{"compound": "InTaO4 (indium orthotantalate)", "space_group": "Cmmm, No. 65", "system": "-1% uniaxial deformation along [100]", "method": "r²SCAN", "remark": "without LO-TO splitting", "highest zone-center phonon [cm⁻¹]": 829, "experimental value": "unstrained InTaO4 (P2/c): highest zone-centre phonon = 829 cm⁻¹ (powder, Raman scattering)"}
{"compound": "AlSb", "space_group": "F-43m", "system": "+1% uniaxial strain along [110]", "method": "HSE", "remark": "without LO-TO splitting", "highest zone-center phonon [cm⁻¹]": 320, "experimental value": "unstrained AlSb (F-43m): highest zone-centre phonon = 319 cm⁻¹ (infrared reststrahlen reflectivity)"}
{"compound": "InGaAsP", "space_group": "P-4m2", "system": "-0.75% uniaxial strain along [001]", "method": "PET-OMat-S (machine-learned potential)", "remark": "without LO-TO splitting", "highest zone-center phonon [cm⁻¹]": 326}
{"compound": "CaN6", "space_group": "Fddd, No. 70", "method": "r²SCAN", "remark": "without LO-TO splitting", "highest zone-center phonon [cm⁻¹]": 2190}
{"compound": "RbGeAs", "space_group": "P3m1", "method": "PET-OMat-S (machine-learned potential)", "remark": "without LO-TO splitting", "highest zone-center phonon [cm⁻¹]": 233}
{"compound": "TaNb2Co2Mo", "space_group": "Cmmm, No. 65", "method": "HSE", "remark": "without LO-TO splitting", "highest zone-center phonon [cm⁻¹]": 254}
{"compound": "LiSr2O6I", "space_group": "R-3, No. 148", "method": "SevenNet-l3i5+D3(BJ) (machine-learned potential)", "remark": "without LO-TO splitting", "highest zone-center phonon [cm⁻¹]": 697}
{"compound": "Rb2ZrCl6 (rubidium hexachlorozirconate)", "space_group": "R-3, No. 148", "system": "+1.2% isotropic strain within the (11-20) plane", "method": "PET-MAD-S 1.6+D3(BJ) (machine-learned potential)", "remark": "without LO-TO splitting", "highest zone-center phonon [cm⁻¹]": 331}
{"compound": "NaLi2Zr3Rh3Sn3", "space_group": "Imm2, No. 44", "system": "at p = 12 GPa", "method": "r²SCAN", "remark": "without LO-TO splitting", "highest zone-center phonon [cm⁻¹]": 429}
{"compound": "Ba3BSbO3", "space_group": "P6_3/mmc, No. 194", "method": "GGA-PBEsol", "remark": "without LO-TO splitting", "highest zone-center phonon [cm⁻¹]": 1176}
{"compound": "Y2IrNiB2N2", "space_group": "P-4m2, No. 115", "method": "MACE-MPA-0 (machine-learned potential)", "remark": "without LO-TO splitting", "highest zone-center phonon [cm⁻¹]": 911}
{"compound": "Cs2SrCdCl6", "space_group": "Fm-3m, No. 225", "system": "+0.8% isotropic strain within the (110) plane", "method": "r²SCAN", "remark": "without LO-TO splitting", "highest zone-center phonon [cm⁻¹]": 279}
{"compound": "Ru4GeSi3", "space_group": "R3", "system": "at 8 GPa", "method": "GGA-PBEsol", "remark": "without LO-TO splitting", "highest zone-center phonon [cm⁻¹]": 452}
{"compound": "L12 Pt3Al", "system": "-3.6% isotropic strain within the (001) plane", "method": "r²SCAN", "remark": "without LO-TO splitting", "highest zone-center phonon [cm⁻¹]": 246}
{"compound": "YNi4Ga", "space_group": "Cmmm", "system": "on the lattice of YNi4Si", "method": "GGA-PBEsol", "remark": "without LO-TO splitting", "highest zone-center phonon [cm⁻¹]": 348}
{"compound": "CdIn2GeSbAs3", "space_group": "Cm, No. 8", "system": "+0.75% uniaxial deformation along [010]", "method": "SevenNet-l3i5 (machine-learned potential)", "remark": "without LO-TO splitting", "highest zone-center phonon [cm⁻¹]": 220}
{"compound": "TaWMo2S8", "space_group": "P3m1, No. 156", "system": "+1.5% isotropic strain within the (0001) plane", "method": "rVV10", "remark": "without LO-TO splitting", "highest zone-center phonon [cm⁻¹]": 426}
{"compound": "Ga2GeTe", "space_group": "I-42d, No. 122", "method": "GGA-PBEsol", "remark": "without LO-TO splitting", "highest zone-center phonon [cm⁻¹]": 287}
{"compound": "Sr2Au3Ge", "space_group": "R-3m, No. 166", "system": "biaxially strained by +1.5% in the (0001) plane, cell otherwise fixed", "method": "GGA-PBEsol", "remark": "without LO-TO splitting", "highest zone-center phonon [cm⁻¹]": 145}
{"compound": "SnGe5", "space_group": "P3m1", "system": "at 1.5 GPa", "method": "SevenNet-l3i5 (machine-learned potential)", "remark": "without LO-TO splitting", "highest zone-center phonon [cm⁻¹]": 236}
{"compound": "rock-salt niobium(IV) carbide", "system": "+2.25% axial strain along [111] at fixed cross-section", "method": "optB88-vdW", "remark": "without LO-TO splitting", "highest zone-center phonon [cm⁻¹]": 485, "experimental value": "unstrained NbC (Fm-3m): zone-centre TO phonon = 17 THz (zone-centre optical mode, TO and LO not distinguished)"}
{"compound": "SrBi2HfO6", "space_group": "R3, No. 146", "system": "at p = 9 GPa", "method": "SevenNet-l3i5 (machine-learned potential)", "remark": "without LO-TO splitting", "highest zone-center phonon [cm⁻¹]": 649}
{"compound": "CdAt2", "space_group": "R-3m, No. 166", "method": "optB88-vdW", "remark": "without LO-TO splitting", "highest zone-center phonon [cm⁻¹]": 118}
{"compound": "AgBiOSe", "space_group": "P4/nmm, No. 129", "system": "biaxially strained by +3% in the (110) plane, cell otherwise fixed", "method": "SevenNet-l3i5+D3(BJ) (machine-learned potential)", "remark": "without LO-TO splitting", "highest zone-center phonon [cm⁻¹]": 411}
{"compound": "ZrMoN", "space_group": "P4/nmm", "system": "at 4 GPa", "method": "HSE", "remark": "without LO-TO splitting", "highest zone-center phonon [cm⁻¹]": 586}
{"compound": "WGeSi", "space_group": "I4mm, No. 107", "method": "DFT-LDA", "remark": "without LO-TO splitting", "highest zone-center phonon [cm⁻¹]": 375}
{"compound": "NbPt2", "space_group": "Fd-3m, No. 227", "method": "MACE-MPA-0 (machine-learned potential)", "remark": "without LO-TO splitting", "highest zone-center phonon [cm⁻¹]": 271}
{"compound": "zinc-blende CdSe", "space_group": "F-43m", "system": "-3% biaxial strain in the (110) plane", "method": "DFT-LDA", "remark": "without LO-TO splitting", "highest zone-center phonon [cm⁻¹]": 186, "experimental value": "unstrained CdSe (zincblende, F-43m): zone-centre TO phonon = 169 cm⁻¹ (300 K)"}
{"compound": "AgYSSe", "space_group": "R3m, No. 160", "system": "constrained to the NaYSSe lattice", "method": "PBEsol+D3(BJ)+SOC", "remark": "without LO-TO splitting", "highest zone-center phonon [cm⁻¹]": 240}
{"compound": "RbSrBi", "space_group": "P4/nmm, No. 129", "method": "r²SCAN", "remark": "without LO-TO splitting", "highest zone-center phonon [cm⁻¹]": 130}
{"compound": "Au3Ag4", "space_group": "Immm", "method": "EAM (force field)", "remark": "without LO-TO splitting", "highest zone-center phonon [cm⁻¹]": 163}
{"compound": "YNiAuZn", "space_group": "R3m", "system": "+2.25% biaxial strain in the (0001) plane", "method": "DFT-LDA", "remark": "without LO-TO splitting", "highest zone-center phonon [cm⁻¹]": 210}